Calculated properties

## Na2O6SeZr (R-3, no. 148), (0001) in-plane biaxial strain of +2%
M06-HF results
calculated minimum direct band gap: 11.19 eV

## CI2Se4 (Pna21)
optB86b-vdW results
calculated minimum direct band gap: 1.596 eV

## Si3As4 (P-43m), -4.5% uniaxial strain along [111], other dimensions held
GW (G0W0@PBE) results
calculated minimum direct band gap: 0.551 eV

## Sr2HfO4 (I4/mmm), at 15 GPa
HSE results
calculated minimum direct band gap: 5.450 eV
isotropic shear modulus μ (Hill approximation): 92.92 GPa
Hill Young's modulus E_H: 241.2 GPa
single-crystal elastic constant C11: 407.0 GPa
single-crystal elastic constant C12: 81.56 GPa
single-crystal elastic constant C13: 113.0 GPa

## Mg3Nb6O11 (P-3m1, no. 164)
evGW@r²SCAN results
calculated minimum direct band gap: 1.942 eV

## Ca2TiO4 (I4/mmm)
HSE results
calculated minimum direct band gap: 3.798 eV

## C8H12N4 (P-1), at 1 GPa
vdW-DF-cx results
calculated minimum direct band gap: 2.999 eV

## AlMg2O6Ta (R3, no. 146), lattice parameters set to Mg2ScTaO6 values
GGA-PBEsol results
calculated minimum direct band gap: 4.424 eV

## copper aluminum ditelluride (Pm, no. 6)
HSE06+D3(BJ) results
calculated minimum direct band gap: 1.524 eV
measured: CuAlTe2 (I-42d): band gap = 2.06 eV

## Ba2HfSe4 (P2_1/m, no. 11), applied [100]–[010] shear of +3.38%
GLLB-SC results
calculated minimum direct band gap: 4.002 eV

## CsRbNa2Cd2O4 (C2), +2.4% biaxial strain in the (001) plane
r²SCANh results
calculated minimum direct band gap: 2.462 eV

## HgKO (C2/m, no. 12)
HSE06@PBE results
calculated minimum direct band gap: 1.973 eV

## Sn2Pb2SSe3 (P3m1)
HSE results
calculated minimum direct band gap: 1.318 eV

## Al2LaO6Y (Imm2, no. 44)
rev-vdW-DF2 results
calculated minimum direct band gap: 4.092 eV

## Li4OBr2 (I4/mmm), +1% biaxial strain in the (110) plane
r²SCAN results
calculated minimum direct band gap: 5.618 eV

## CaI4K2 (I4/mmm, no. 139)
HSE results
calculated minimum direct band gap: 4.551 eV